U3Cu4Ge4 (Immm): theory against experiment

### Net moment
| source | value | notes |
|---|---|---|
| r2SCAN | 0 μB/atom | calculated |
| lab | 0.464 μB/atom | along a, on a single crystal |